| Formula | Symmetry | Case | Functional | Remark | Result | experiment |
|---|---|---|---|---|---|---|
| WMoS2Te2 | #6 | - | PBE+D3(BJ) | - | average DOS within approximately ±0.4 eV of the Fermi level 0.304 states/eV per atom | - |
| GeSb2Se2Te2 | #160 | freestanding sheet, 1 layer | DFT (r2SCAN) | - | theoretical E_g 0.7 eV | - |
| Cs2PdC2 | #164 | point defect Ga_{C}, 1 in 12 | HSE06@PBE | doubtful | theoretical widest band gap in the vicinity of the Fermi level 0.912 eV; theoretical HOMO-LUMO energy gap ΔE_HL 0.912 eV | - |
| InGa2Se3 | #156 | point defect I_{Se} (site 4 of 6), 1 in 18 | PBE+D3(BJ) | - | theoretical widest band gap in the vicinity of the Fermi level 0.362 eV; theoretical HOMO-LUMO energy gap ΔE_HL 0.000 eV | - |
| defect chalcopyrite HgGa2Se4 | I-4 | Bi substituting for Se, 12.5% Bi | DFT (PBEsol) | - | theoretical HOMO-LUMO energy gap ΔE_HL 0.000 eV | - |
| SnSi2Ge3 | I-4m2 | (100) surface, 8.1 Å film, hydrogen-capped | DFT (PBEsol) | - | centre-to-centre vertical distance between the film's highest and lowest atoms other than hydrogen 6.212 angstrom; d_min (non-H atoms only) 2.389 angstrom | - |
| rock-salt VC | Fm-3m | Sc substituting for V, 1 in 16 | PET-OMat-S (machine-learned potential) | - | energy of substitution 0.2 eV | - |
| silver monoxide | #131 | neutral point defect H_{i}, 32-atom cell, O-rich | PBE+D4 | doubtful: it includes the strain energy of another functional's geometry | defect formation enthalpy ΔH_f 1.7 eV | - |
| scandium aluminate | #161 | (11-20) surface plane, 10.2 Å film | DFT (PBE) | - | IP 6.7 eV | - |
| HfSnGe2Si2N8 | #1 | - | DFT (PBEsol) | - | crystallographic density D_x 6.217 g/cc; average nearest-neighbor distance ⟨d_NN⟩ 1.799 angstrom; a-axis lattice constant 5.789 angstrom; cell parameter along the b axis 5.833 angstrom; lattice constant c 6.042 angstrom; average bond length from Sn to its 4 closest atoms 2.023 angstrom | - |
| HfWN2 | #187 | neutral point defect B_{i}, 32-atom cell | DFT (PBE) | - | average DOS within approximately ±0.4 eV of the Fermi level 0.410 states/eV per atom | - |
| CuInTe2 | P3m1 | (11-20) surface, 6.6 Å film | RPBE | - | theoretical E_g (direct) 0.510 eV | bulk CuInTe2 (chalcopyrite, I-42d): band gap = 0.95 eV (298 K) |
| AlInO3 | #161 | (11-20) surface plane, 5.2 Å film | DFT (PBE) | - | surface formation energy 1.1 J m⁻² | - |
| InAlZnO4 | R3m | (11-20) surface, 8.2 Å film | DFT (PBE) | - | electron affinity χ 4.4 eV | - |
| Si4C3Ge | P-4m2 | P substituting for C (site 2 of 2), 1 in 12 | DFT (PBEsol) | - | energy of substitution 1.3 eV | - |
| KSbS2 | C2/c | - | HSE06@PBE | - | theoretical widest band gap in the vicinity of the Fermi level 2.279 eV; theoretical HOMO-LUMO energy gap ΔE_HL 2.279 eV | band gap = 1.67 eV (polycrystal, 300 K, database entry flagged as not calculated) |